DFT results

DFT (PBEsol) predicts that WCoNi6 (Fmmm) has a magnetization M of 0.1 Bohr magnetons per atom.
DFT-LDA predicts that ScIrRu2 (P4/mmm) has an atomic volume of 14 A^3/atom.
SOGGA predicts that TiPdAu (I4mm) has an elastic stiffness constant C13 of 143.6 GPa, an elastic stiffness constant C33 of 320.5 GPa, an elastic stiffness constant C44 of 85.49 GPa and a ν_H of 0.371.
SG4 gives Al7N2P5 (I-4m2) an atomic volume of 17 A^3/atom.
rev-vdW-DF2 gives Ge2AlTaO6 (R-3) (R-3 order with 100% unlike pairs) a mass per unit volume of 5.253 g cm⁻³, a mean NN distance of 1.942 Å, an a of 5.005 Å and a cell length c of 39.27 Å.
hybrid DFT (HSE06) gives Sc5MnPd4 (P4/mmm) (spins alternating (100) planes) (remark: doubtful) a highest spin moment of any atom of 3.862 μB.
HSE06+D3 gives ZnAl2Se4 (R-3m) (+2% biaxial strain in the (0001) plane) an a of 3.917 Å, a cell length c of 38.37 Å, a mass per unit volume of 4.252 g cm⁻³, a mean NN distance of 2.396 Å, a shortest Al nearest-neighbour distance of 2.295 Å and a longest Al–X distance (X = first-shell neighbor) of 2.484 Å. As measured, unstrained ZnAl2Se4 (I-4) has a density of 4.37 g/cm³ (direct experimental density, not x-ray).
PBEsol+SOC predicts that wurtzite zinc selenide (P63mc) has a calculated bandgap energy of 1.1 eV. When it is measured, the band gap is 2.8 eV (wurtzite, 300 K, direct).
hybrid DFT (HSE06) predicts that BaCu2O3 (Cmmm) has an average DOS within approximately ±0.4 eV of the Fermi level of 0.194 states/eV per atom.
SG4 predicts that Ti6In6P2N (C2/m) has an average DOS within approximately ±0.4 eV of the Fermi level of 0.605 states/eV per atom.
MACE-MPA-0 (machine-learned potential) predicts that Hf6CN5 (C2/m) (-2.4% uniaxial strain along [010], other dimensions held) has a strain energy per atom of 10.75 meV per atom and a σ_uniaxial (tensile > 0) of -12.65 GPa.
hybrid DFT (HSE06) gives vacancy-ordered double perovskite potassium hexabromoosmate (-2% uniaxial strain along [111]) (remark: doubtful: the cells may be in different spin or electronic states, so their differences needn't come from the stated change) a highest spin moment of any atom of 1.637 μB.
hybrid DFT (HSE06) predicts that alpha-NbO2 (I41/a) (at 6 GPa) has an atomic volume of 11 A^3/atom. When NbO2 (I41/a) at ambient pressure is measured, the volume is 11.59 Å³/atom (diffraction).
DFT (PBEsol) predicts that Sr2MgBi2 (Cmc21) has an average electron effective mass of 0.06 mₑ.
SevenNet-0 (machine-learned potential) predicts that iron rhodium (Pmma) (remark: not the ground state) has an atomic volume of 13 A^3/atom. When FeRh (Pm-3m) is measured, the volume is 13.41 Å³/atom (diffraction).
DFT (r2SCAN) predicts that scheelite-type BaMoO4 (I41/a) (+1.5% biaxial strain in the (001) plane) has an atomic volume of 17 A^3/atom. In the lab, unstrained BaMoO4 (I41/a) shows a volume of 16.67 Å³/atom (298 K, diffraction).
TM predicts that MgZn2HgSe4 (I-4) has an average electron effective mass of 0.11 mₑ.
HLE17 gives thallium astatide (Fm-3m) a hole eff. mass (directional harmonic avg.) of 0.481 mₑ.
hybrid DFT (HSE06) predicts that HNiSe2 (Pmn21) (remark: doubtful: it includes the strain energy of another functional's geometry) has a formation energy per atom of -0.2 eV per atom.
DFT (r2SCAN) predicts that Ba2TlNbO6 (R-3) (remark: doubtful) has a hole eff. mass (directional harmonic avg.) of 0.742 mₑ.
r2SCAN+rVV10 predicts that carbonyl sulfide (R3m) (at 1.5 GPa) has an atomic volume of 18 A^3/atom.
r2SCANh predicts that bismuth oxyfluoride (R-3m) (+4.5% shear strain between [1-100] and [0001]) has a calculated lowest direct band-gap energy E_dir of 4.412 eV. As measured, unstrained BiOF (matlockite (PbFCl) type, P4/nmm) has a band gap of 3.6 eV.
GLLB-SC gives GeI3 (R-3) a calculated lowest direct band-gap energy E_dir of 3.333 eV.
TM gives Sr2ZrTiO6 (P4/mmm) an energy at which optical absorption first reaches 10 per micrometre of 3.227 eV, a reflectance (589 nm) of 17.88 %, an index of refraction n for 589 nm light of 2.465, a k at 589 nm of 0.001, an index of refraction n for 193 nm light of 2.363 and a k at 193 nm of 1.236.